* Au14 Mn1 Sn1 (space group P4/mmm): MACE-MPA-0 (machine-learned potential) formation energy from the elements 0.0 eV/atom
* Ir7 Pt1 (space group Fmm2), +1.5% strain applied along the [001] axis: GFN1-xTB (tight binding) average volume per atom 16 A^3/atom
* CH4N2Te (space group P2_12_12), at 0.5 gigapascals: AK13 electron effective mass 2.35 mₑ
* D022-MgAl3: MS-B86bl average volume per atom 18 A^3/atom
* Ga5 Ir1 Nb1 (space group P4/mmm), at 15 gigapascals: LAK DOS near EF (about ±0.2 eV) 0.398 states/eV per atom
* Cu2 Rh5 (space group Immm): HSE06 hybrid DFT DOS near EF (about ±0.2 eV) 0.775 states/eV per atom
* CaIn2S4 (space group I422): AK13 mean high-frequency relative permittivity 4.808, n∞ (orientational average) 2.193, signed birefringence (nε − nω) 0.264
* Mg1 N2 Sn1 (space group Cm): DD-r2SCANH calculated min. direct gap 1.829 eV; vs experiment: Mg1 N2 Sn1 (alloy, Fm-3m): band gap 2.3 eV
* Cu1 Ga1 O6 Ti2 (space group R3), -3.6% (10-10) biaxial strain: HSE06 hybrid DFT calculated min. direct gap 2.056 eV
* CaFe2BiO6 (space group R3), spins ferromagnetic: r2SCAN meta-GGA a 5.466 angstrom, cell parameter along the c axis 13.35 angstrom, crystal density 6.588 g/cm^3, avg. NN distance rNN 2.017 angstrom
* C14H12Br4 (space group P-1), at 0.5 gigapascals: r2SCAN+D3(BJ) average volume per atom 12 A^3/atom; vs experiment: C14H12Br4 (P-1) at ambient pressure: volume 12.28 Å³/atom (100 K, diffraction)
* Br6 Ni1 Pb1 (space group R-3): HSE06 hybrid DFT electron effective mass 0.51 mₑ
* Fe2 Mn1 Pt1 (space group I-4m2): DFT-LDA (remark: not the ground state; doubtful) calculated bandgap energy 0.0 eV
* B1 YSe: GGA-PBEsol (remark: without LO-TO splitting) ω_max(Γ) 213 cm⁻¹
* Cu2 Fe1 Pd8 (space group C2/m), -1% (001) biaxial strain: HSE06 hybrid DFT magnetic moment per atom 0.5 Bohr magnetons per atom
* S6 Se2 Sn3 Ti1 (space group C2): HSE06 hybrid DFT calculated bandgap energy 0.8 eV